How well do first-principles methods describe cubic perovskite CsCaBr3 (Pm-3m)?

Lattice constant a: calculated: DFT (r2SCAN) 5.714 Å; DFT-PBEsol 5.645 Å; DFT-PBE 5.77 Å | experiment: 5.69 Å
Melting point: calculated: DFT (r2SCAN) 941 K | experiment: 821 °C, or 1094 K (congruent, differential thermal analysis); 1096 K (differential thermal analysis)